First-principles data

Compound  Symmetry  Case  measured  Theory  Remark  Result
Zr$_3$TiCo$_4$Ge$_4$  Cm, No. 8  -  -  PBEsol  -  volume 14.9 Å³/atom
La$_3$RhPt$_2$In$_3$  P$\bar{6}$2m, No. 189  -  -  r²SCAN  -  lattice constant a 7.783 Å; lattice constant c 4.087 Å; density 9.713 g/cm³; mean distance to the nearest neighbour 2.942 Å; shortest distance between two atoms 2.779 Å
Ag$_6$InAl  R$\bar{3}$, No. 148  magnesium incorporated on the indium sublattice (MgIn), 1 of 4 replaced  -  HISS  -  density of states within about 0.4 eV of the Fermi level 0.237 states/eV per atom
CaPd$_2$GaGe  P4/nmm, No. 129  neutral germanium-on-palladium antisite (GePd) (4-fold site), 30-atom cell, μ$_i$ = μ$_i$(pure element)  -  PBEsol  -  formation energy 0.92 eV
Cs$_2$LiSb  Cmcm, No. 63  -  -  PET-OMat-S (machine-learned potential)  -  shear modulus (Hill average) 4.37 GPa; Young's modulus (Hill average) 11.62 GPa; Poisson's ratio (Hill average) 0.330; longitudinal speed of sound in a polycrystal 2.171 km/s; transverse speed of sound in a polycrystal 1.092 km/s; elastic Debye temperature 102.7 K
Bi2S2Te  R-3m  -  -  rVV10  -  lowest optical phonon at the zone centre (negative if imaginary) 42.67 cm⁻¹
Y$_3$Al$_4$Ge$_2$  P31m, No. 157  gallium incorporated on the germanium sublattice (GaGe), 1 of 6 replaced  -  PET-OMAD-S (machine-learned potential)  -  substitution energy 0.28 eV
Au$_5$In  P2/m, No. 10  (110) facet, 5.7 Å thick  -  HSE06  doubtful: the cells may differ in a second way, such as a distortion that only some of them made, so their differences needn't come from the stated change  work function 4.82 eV
MoPd3  R-3m  (11-20) surface, 6.9 Å film  -  HSE06  doubtful: it includes the strain energy of another functional's geometry  surface energy 1.86 J/m2
Ca$_5$P$_3$H  P6$_3$/mcm, No. 193  neutral hydrogen vacancy (VH), 36-atom cell, μ$_i$ = μ$_i$(pure element)  -  HSE06  doubtful: it includes the strain energy of another functional's geometry  formation energy 1.19 eV
Ga$_3$AlP$_4$  I2$_1$2$_1$2$_1$, No. 24  lead incorporated on the aluminum sublattice (PbAl), 1 of 4 replaced  -  HSE06  -  computed widest gap near the Fermi level 1.072 eV; computed gap between filled and empty levels 0.000 eV
SnS  I4/m, No. 87  (100) facet, 16.6 Å thick  SnS (orthorhombic (GeS-type, Pnma)): electron affinity = 3.78 eV ((100) face, photoemission plus optical absorption)  PBEsol  -  electron affinity 4.13 eV
Co$_3$Si  -  (100)-oriented slab, thickness ≈ 8 Å, Fe substituted for the outermost Co  -  HSE06  -  density of states within about 0.2 eV of the Fermi level 0.309 states/eV per atom; spin polarisation near the Fermi level -7.57 %
Zr2Pd2Ag2InAl  P-4m2  neutral In-on-Pd antisite, 32-atom cell  -  SCAN+rVV10  -  density of states within about 0.4 eV of the Fermi level 0.319 states/eV per atom
Zr$_6$PtPd  Pm$\bar{3}$, No. 200  neutral zirconium-on-platinum antisite (ZrPt), 32-atom cell, μ$_i$ = μ$_i$(pure element)  -  r²SCAN  -  formation energy 3.31 eV
Al2WO6  P-31m  (11-20) surface, 7.2 Å film  -  LDA  doubtful: it includes the strain energy of another functional's geometry  surface energy 1.86 J/m2